Calculated properties

| formula | space group | case | functional | remark | result | experiment |
|---|---|---|---|---|---|---|
| InSc2N3 | P2/m, monoclinic | Ga at the In position, 1 in 4 | MN15 | - | computed largest energy gap near the Fermi level 3.468 eV; computed energy of the lowest unoccupied state relative to the highest occupied state 3.468 eV | - |
| Ti3SiO8 | Cm, monoclinic | - | HSEsol | - | computed largest energy gap near the Fermi level 4.295 eV; computed energy of the lowest unoccupied state relative to the highest occupied state 4.295 eV | - |
| Al5In2Sb7 | I-4m2, tetragonal | Si at the Al position (site 3 of 3), 1 in 10 | r2SCAN+D3(BJ)-ATM+SOC | - | computed largest energy gap near the Fermi level 0.431 eV; computed energy of the lowest unoccupied state relative to the highest occupied state 0.000 eV | - |
| BiLaNa2Te4 | P2/m, monoclinic | neutral Na vacancy (site 2 of 2), 32-atom cell | r2SCAN+D4 | - | computed largest energy gap near the Fermi level 1.622 eV; computed energy of the lowest unoccupied state relative to the highest occupied state 0.000 eV | - |
| Sn2Zn2NAs3 | C2, monoclinic | Si at the As position (site 1 of 2), 1 in 12 | HSE12 | - | computed largest energy gap near the Fermi level 0.287 eV; computed energy of the lowest unoccupied state relative to the highest occupied state 0.287 eV; total spin moment per cell 1 μB; largest atomic spin magnetic moment 0.281 μB | - |
| Pb8S3SeTe4 | R-3m, rhombohedral | - | HSE | - | computed largest energy gap near the Fermi level 0.969 eV; computed energy of the lowest unoccupied state relative to the highest occupied state 0.969 eV | - |
| In3AlP2As2 | P3m1 | - | GGA-PBEsol | - | computed largest energy gap near the Fermi level 0.354 eV; computed energy of the lowest unoccupied state relative to the highest occupied state 0.354 eV | - |
| Zn3MgS4 | P3m1, trigonal | P at the S position (site 7 of 8), 1 in 24 | HSE | - | computed largest energy gap near the Fermi level 2.458 eV; computed energy of the lowest unoccupied state relative to the highest occupied state 0.000 eV; total spin moment per cell 1 μB; largest atomic spin magnetic moment 0.320 μB | Zn0.75Mg0.25S (alloy, P63mc): band gap 3.95 eV (film, 300 K, optical transmission) |
| ZrHfSSe3 | P-3m1, trigonal | neutral S on the Se site (site 3 of 3), 48-atom cell | DD-PBE0 | - | computed largest energy gap near the Fermi level 0.807 eV; computed energy of the lowest unoccupied state relative to the highest occupied state 0.807 eV | - |
| Al2Cs2P2S | C2/m, monoclinic | - | AM05 | - | computed largest energy gap near the Fermi level 1.786 eV; computed energy of the lowest unoccupied state relative to the highest occupied state 1.786 eV | - |
| RhCs3F6 | R-3, rhombohedral | neutral Cs vacancy (site 1 of 2), 30-atom cell | r²SCAN | - | computed largest energy gap near the Fermi level 2.663 eV; computed energy of the lowest unoccupied state relative to the highest occupied state 0.000 eV | - |
| Al3Ga5P8 | Cm, monoclinic | N at the P position (site 4 of 8), 1 in 16 | AM05 | - | computed largest energy gap near the Fermi level 0.576 eV; computed energy of the lowest unoccupied state relative to the highest occupied state 0.576 eV | - |
| MnPbNa2Br6 | R3, rhombohedral | neutral Pb on the Br site (site 2 of 2), 30-atom cell | HSE | - | computed largest energy gap near the Fermi level 1.668 eV; computed energy of the lowest unoccupied state relative to the highest occupied state 0.904 eV; total spin moment per cell 16 μB; largest atomic spin magnetic moment 4.566 μB | - |
| Al3InAsSb3 | Amm2, orthorhombic | - | RS-DDH | - | computed largest energy gap near the Fermi level 0.873 eV; computed energy of the lowest unoccupied state relative to the highest occupied state 0.873 eV | - |
| LiBaBO3 | P21/c | Zn substituting for B, 12.5% Zn | HSE | - | computed largest energy gap near the Fermi level 4.489 eV; computed energy of the lowest unoccupied state relative to the highest occupied state 1.385 eV; total spin moment per cell 1 μB; largest atomic spin magnetic moment 0.413 μB | - |
| SnZnSi2O7 | C2/c, monoclinic | - | CAM-B3LYP | - | computed largest energy gap near the Fermi level 8.018 eV; computed energy of the lowest unoccupied state relative to the highest occupied state 8.018 eV | - |
| Ti3Cu2O8 | C2/m, monoclinic | neutral Li in an interstitial position, 26-atom cell | WC | not the ground state; doubtful | computed largest energy gap near the Fermi level 0.663 eV | - |
| HfSrO3 | Cmcm, orthorhombic | In at the Sr position (4-fold site), 1 in 8 | DD-RSH-CAM | - | computed largest energy gap near the Fermi level 2.697 eV; computed energy of the lowest unoccupied state relative to the highest occupied state 2.223 eV; total spin moment per cell 1 μB; largest atomic spin magnetic moment 0.275 μB | undoped HfSrO3 (cubic perovskite, Pm-3m): band gap 6.1 eV |
| thortveitite-type Sc2Ge2O7 | C2/m, monoclinic | - | ωB97X | - | computed largest energy gap near the Fermi level 11.40 eV; computed energy of the lowest unoccupied state relative to the highest occupied state 11.40 eV | - |
| wolframite-type MgWO4 | P2/c | Ge substituting for W, 1 in 8 | HSE | - | computed largest energy gap near the Fermi level 2.512 eV; computed energy of the lowest unoccupied state relative to the highest occupied state 2.512 eV; total spin moment per cell 2 μB; largest atomic spin magnetic moment 0.823 μB | undoped MgWO4 (wolframite, monoclinic, P2/c): band gap 4.06 eV |
| CuSiF6 | P-1, triclinic | O at the F position (site 1 of 3), 16.7% O | RS-DDH | - | computed largest energy gap near the Fermi level 4.612 eV; computed energy of the lowest unoccupied state relative to the highest occupied state 4.612 eV; total spin moment per cell 2 μB; largest atomic spin magnetic moment 0.860 μB | - |
| ReO3-type AlF3 | - | - | HSE | - | computed largest energy gap near the Fermi level 10.12 eV; computed energy of the lowest unoccupied state relative to the highest occupied state 10.12 eV | AlF3 (R-3c): band gap 11.0 eV (approximate value) |
| Ga3InPSb3 | Amm2, orthorhombic | As at the Sb position (next to 3 Ga and 1 In), 1 in 12 | HSE | - | computed largest energy gap near the Fermi level 0.603 eV; computed energy of the lowest unoccupied state relative to the highest occupied state 0.603 eV | - |
| Ga3InSb4 | Pmm2, orthorhombic | Ge at the Sb position (next to 4 Ga), 1 in 16 | HSE | - | computed largest energy gap near the Fermi level 0.491 eV; computed energy of the lowest unoccupied state relative to the highest occupied state 0.000 eV | undoped Ga0.75In0.25Sb (alloy, F-43m): band gap 0.5 eV (polycrystal, 300 K, electrical and optical) |